Computed values

| Crystal | Symmetry | System | Functional | Remark | Result | experiment |
|---|---|---|---|---|---|---|
| calcium iron oxide CaFeO<sub>2</sub> | #123 | - | PBE | - | near-Fermi-level density of states (DOS, window half-width ≈ 0.2 eV) 0.435 states/eV per atom; Fermi velocity averaged over the Fermi surface 3.619 10⁵ m/s; DOS spin polarization near E<sub>F</sub> -63.66 %; maximum spin magnetic moment on a single atom 2.705 μ_B | - |
| CoCu | P-6m2 | +0.75% biaxial strain in the (10-10) plane | PBEsol | - | near-Fermi-level density of states (DOS, window half-width ≈ 0.2 eV) 1.029 states/eV per atom; Fermi velocity averaged over the Fermi surface 3.115 10⁵ m/s; DOS spin polarization near E<sub>F</sub> -65.61 %; maximum spin magnetic moment on a single atom 1.575 μ_B; energy relative to the unstrained structure 0.881 meV per atom; average of the two in-plane principal stresses (tension taken as positive) 2.351 GPa | - |
| CaHf2Pb2 | P4/nmm | - | revPBE | - | near-Fermi-level density of states (DOS, window half-width ≈ 0.2 eV) 1.059 states/eV per atom | - |
| rhenium antimonide ReSb<sub>4</sub> | #2 | under biaxial strain of -0.5% in the (100) plane | PBE | - | near-Fermi-level density of states (DOS, window half-width ≈ 0.2 eV) 0.344 states/eV per atom | - |
| CrMoC2 | R-3m | +2% biaxial strain in the (0001) plane, other dimensions held | LDA | - | near-Fermi-level density of states (DOS, window half-width ≈ 0.2 eV) 0.511 states/eV per atom; Fermi velocity averaged over the Fermi surface 3.725 10⁵ m/s; DOS spin polarization near E<sub>F</sub> 25.19 %; maximum spin magnetic moment on a single atom 2.047 μ_B | - |
| L10 TiGa | P4/mmm | +2.4% biaxial strain in the (001) plane, other dimensions held | r2SCAN | - | near-Fermi-level density of states (DOS, window half-width ≈ 0.2 eV) 0.672 states/eV per atom; Fermi velocity averaged over the Fermi surface 4.520 10⁵ m/s; energy relative to the unstrained structure 13.52 meV per atom; average of the two in-plane principal stresses (tension taken as positive) 6.069 GPa | - |
| TaMoS<sub>2</sub>Te<sub>2</sub> | #187 | -1.6% [0001] uniaxial strain | SCAN | - | near-Fermi-level density of states (DOS, window half-width ≈ 0.2 eV) 0.721 states/eV per atom | - |
| Pd<sub>2</sub>Ni<sub>2</sub>SiGe<sub>3</sub> | #6 | - | PBEsol | - | near-Fermi-level density of states (DOS, window half-width ≈ 0.2 eV) 0.352 states/eV per atom | - |
| molybdenum rhenium telluride MoReTe<sub>4</sub> | #187 | under 4.5 GPa pressure | PBEsol | - | near-Fermi-level density of states (DOS, window half-width ≈ 0.2 eV) 0.550 states/eV per atom; maximum spin magnetic moment on a single atom 0.002 μ_B | - |
| Pd<sub>2</sub>GeSi | #99 | applied [110]–[001] shear of +2.25% | PBEsol | - | near-Fermi-level density of states (DOS, window half-width ≈ 0.2 eV) 0.246 states/eV per atom; Fermi velocity averaged over the Fermi surface 7.320 10⁵ m/s; energy relative to the unstrained structure 1.766 meV per atom; shear component of the stress tensor 1.678 GPa | - |
| Fe-Mn-Ni compound Fe<sub>2</sub>MnNi | #10 | - | PBE | not the ground state | near-Fermi-level density of states (DOS, window half-width ≈ 0.2 eV) 1.544 states/eV per atom; Fermi velocity averaged over the Fermi surface 2.252 10⁵ m/s; DOS spin polarization near E<sub>F</sub> 26.28 %; maximum spin magnetic moment on a single atom 1.857 μ_B; isotropically averaged Drude plasma energy 5.441 eV; ρ<sub>0λ</sub> averaged over transport directions 5.283 10⁻¹⁶ Ω m² | - |
| Cs-Rb compound Cs<sub>3</sub>Rb | #225 | +2% (111) biaxial strain, out-of-plane dimension fixed | PW91 | - | near-Fermi-level density of states (DOS, window half-width ≈ 0.2 eV) 0.727 states/eV per atom; Fermi velocity averaged over the Fermi surface 6.043 10⁵ m/s | - |
| NaTl-type LiIn | - | - | r2SCAN | - | near-Fermi-level density of states (DOS, window half-width ≈ 0.2 eV) 0.139 states/eV per atom | - |
| Cd<sub>6</sub>SiGeO<sub>2</sub> | #44 | - | r2SCAN | - | near-Fermi-level density of states (DOS, window half-width ≈ 0.2 eV) 0.139 states/eV per atom | - |
| Co-Pd-Ni compound CoPd<sub>2</sub>Ni | #156 | - | LDA | - | near-Fermi-level density of states (DOS, window half-width ≈ 0.2 eV) 1.250 states/eV per atom; Fermi velocity averaged over the Fermi surface 2.787 10⁵ m/s; DOS spin polarization near E<sub>F</sub> -67.51 %; maximum spin magnetic moment on a single atom 1.862 μ_B | - |
| Mn3SnC | Pm-3m | - | r2SCAN | - | near-Fermi-level density of states (DOS, window half-width ≈ 0.2 eV) 0.579 states/eV per atom; DOS spin polarization near E<sub>F</sub> -14.57 %; maximum spin magnetic moment on a single atom 3.635 μ_B | ordered moment 2.3 μB (cubic antiperovskite, for Mn, 6 K, neutron powder diffraction) |
| PtNi<sub>3</sub>SiGe<sub>3</sub> | #6 | -3% (001) biaxial strain, out-of-plane dimension fixed | SCAN | - | near-Fermi-level density of states (DOS, window half-width ≈ 0.2 eV) 0.284 states/eV per atom | - |
| Pt2TaSi | Pmc21 | +0.75% uniaxial strain along [001] | PBE | - | near-Fermi-level density of states (DOS, window half-width ≈ 0.2 eV) 0.498 states/eV per atom; energy relative to the unstrained structure 0.350 meV per atom; uniaxial tensile stress (negative in compression) 0.769 GPa | - |
| C15 TaCo<sub>2</sub> | #227 | - | PBE | - | near-Fermi-level density of states (DOS, window half-width ≈ 0.2 eV) 1.417 states/eV per atom; DOS spin polarization near E<sub>F</sub> -23.94 %; maximum spin magnetic moment on a single atom 0.373 μ_B | - |
| NiAl<sub>3</sub> (nickel trialuminide) | #139 | - | BLYP | - | near-Fermi-level density of states (DOS, window half-width ≈ 0.2 eV) 0.502 states/eV per atom; Fermi velocity averaged over the Fermi surface 7.108 10⁵ m/s | - |
| AlAg | R-3m | on the lattice of AlCu | PBE | - | near-Fermi-level density of states (DOS, window half-width ≈ 0.2 eV) 0.303 states/eV per atom; Fermi velocity averaged over the Fermi surface 8.405 10⁵ m/s | - |
| MgReSbBi | #139 | under 3 GPa pressure | LAK | - | near-Fermi-level density of states (DOS, window half-width ≈ 0.2 eV) 0.677 states/eV per atom | - |
| MgSnGe<sub>2</sub>Sb<sub>4</sub> | #8 | - | LDA | - | near-Fermi-level density of states (DOS, window half-width ≈ 0.2 eV) 0.396 states/eV per atom | - |
| hafnium niobium silicide HfNb<sub>3</sub>Si<sub>4</sub> | #6 | - | LDA | - | near-Fermi-level density of states (DOS, window half-width ≈ 0.2 eV) 0.535 states/eV per atom | - |
| yttrium manganese iron oxide Y<sub>2</sub>MnFeO<sub>6</sub> | #187 | under 8 GPa pressure | PBEsol | not the ground state; doubtful | near-Fermi-level density of states (DOS, window half-width ≈ 0.2 eV) 0.358 states/eV per atom; DOS spin polarization near E<sub>F</sub> -14.12 % | - |
| hafnium titanium niobium nitride HfTiNb<sub>2</sub>N<sub>4</sub> | #10 | - | rev-vdW-DF2 | - | near-Fermi-level density of states (DOS, window half-width ≈ 0.2 eV) 0.413 states/eV per atom | - |
| rock-salt TiN | Fm-3m | +0.75% biaxial strain in the (001) plane | revTPSS | - | near-Fermi-level density of states (DOS, window half-width ≈ 0.2 eV) 0.420 states/eV per atom; Fermi velocity averaged over the Fermi surface 7.110 10⁵ m/s; energy relative to the unstrained structure 1.572 meV per atom; average of the two in-plane principal stresses (tension taken as positive) 4.931 GPa | - |
| 1T-titanium diselenide | - | - | LDA | - | near-Fermi-level density of states (DOS, window half-width ≈ 0.2 eV) 0.329 states/eV per atom; Fermi velocity averaged over the Fermi surface 4.531 10⁵ m/s; isotropic shear modulus μ (Hill approximation) 33.05 GPa; Hill-averaged Young's modulus 81.44 GPa; C<sub>11</sub> 127.9 GPa; C<sub>12</sub> 29.21 GPa | C11 120 GPa (trigonal, single crystal, inelastic neutron scattering), C12 42 GPa (trigonal, single crystal, inelastic neutron scattering) |
| ruthenium cobalt nickel silicide RuCoNiSi<sub>6</sub> | #107 | under 4.5 GPa pressure | TPSS | - | near-Fermi-level density of states (DOS, window half-width ≈ 0.2 eV) 0.342 states/eV per atom | - |
| InB<sub>2</sub>PAs<sub>2</sub> | #156 | - | WC | - | near-Fermi-level density of states (DOS, window half-width ≈ 0.2 eV) 0.086 states/eV per atom | - |
| Pb2ZrNbO6 | P4mm | - | r2SCAN | - | near-Fermi-level density of states (DOS, window half-width ≈ 0.2 eV) 0.431 states/eV per atom | - |
| Al<sub>3</sub>PNSb | #44 | - | PBE | - | near-Fermi-level density of states (DOS, window half-width ≈ 0.2 eV) 0.211 states/eV per atom | - |